{"formula": "Cs2AgSbCl6 double perovskite", "sg": "Fm-3m", "xc": "r2SCAN meta-GGA", "formation energy [eV per atom]": -1.5}
{"formula": "hafnium zirconium oxide HfZrO4", "sg": "No. 31", "case": "neutral missing Zr atom, 24-atom supercell, elemental reference states", "xc": "DFT-LDA", "remark": "doubtful: it includes the strain energy of another functional's geometry", "formation energy [eV]": 18.2}
{"formula": "Heusler Co2FeSi", "xc": "DFT (PBE)", "remark": "doubtful", "density of states within about 0.4 eV of the Fermi level [states/eV per atom]": 0.658, "spin polarisation near the Fermi level [%]": -42.18}
{"formula": "HfO2", "sg": "P42/nmc", "case": "(100) surface, 8.8 Å film", "xc": "r2SCAN meta-GGA", "ionization potential [eV]": 5.3}
{"formula": "W4S5Se3", "sg": "No. 1", "case": "neutral Se-on-S antisite (site 5 of 5), 24-atom supercell, elemental reference states", "xc": "r²SCAN+rVV10", "remark": "doubtful: it includes the strain energy of another functional's geometry", "formation energy [eV]": 0.7}
{"formula": "Mn4Co3NiAl4Si4", "sg": "No. 215", "xc": "DFT (PBEsol)", "remark": "doubtful: it includes the strain energy of another functional's geometry", "formation energy [eV per atom]": -0.5}
{"formula": "monoclinic Sr2ZnWO6", "xc": "CHGNet 0.3.0 (machine-learned potential)", "volume [Å³ per atom]": 13, "experiment": "volume 12.52 Å³/atom (diffraction)"}
{"formula": "palladium nickel silicide PdNiSi", "sg": "No. 8", "xc": "DFT (PBEsol)", "density of states within about 0.4 eV of the Fermi level [states/eV per atom]": 0.266}
{"formula": "ZrOSe", "sg": "P213", "case": "(001) surface, 5.8 Å film", "xc": "SevenNet-0 (machine-learned potential)", "surface energy [J/m²]": 0.9}
{"formula": "WMo2", "sg": "Fmmm", "case": "(001) surface, 6.7 Å film", "xc": "rev-vdW-DF2", "surface energy [J/m²]": 3.2}
{"formula": "PdSn4", "sg": "Ccce", "xc": "DFT (PBEsol)", "density of states within about 0.2 eV of the Fermi level [states/eV per atom]": 0.337}
{"formula": "GePtS2Se2", "sg": "No. 10", "xc": "rVV10", "lattice constant a [Å]": 5.560, "lattice constant b [Å]": 3.669, "lattice constant c [Å]": 6.301, "density [g/cm³]": 6.326, "mean distance to the nearest neighbour [Å]": 2.482, "β of the conventional cell [°]": 90.32}
{"formula": "magnesium tin sulfide Mg2SnS3", "sg": "No. 164", "case": "(10-10) surface plane, 13.1 Å thin film", "xc": "DFT (PBEsol)", "calculated band gap [eV]": 0.9}
{"formula": "hafnium zirconium titanium nitride HfZr2Ti2N5", "sg": "No. 8", "case": "substitutional C on the N site (next to 1 Hf, 1 Ti and 4 Zr), 1/15 substitution", "xc": "DFT (PBE)", "density of states within about 0.4 eV of the Fermi level [states/eV per atom]": 0.369}
{"formula": "hafnium tantalum carbide HfTa2C3", "sg": "No. 71", "case": "(010) surface plane, 9.0 Å thin film", "xc": "DFT (PBEsol)", "density of states within about 0.2 eV of the Fermi level [states/eV per atom]": 0.201}
{"formula": "akimotoite (MgSiO3)", "sg": "R-3", "case": "(0001) surface, 9.2 Å film", "xc": "r2SCAN meta-GGA", "remark": "doubtful: it includes the strain energy of another functional's geometry", "surface energy [J/m²]": 1.2}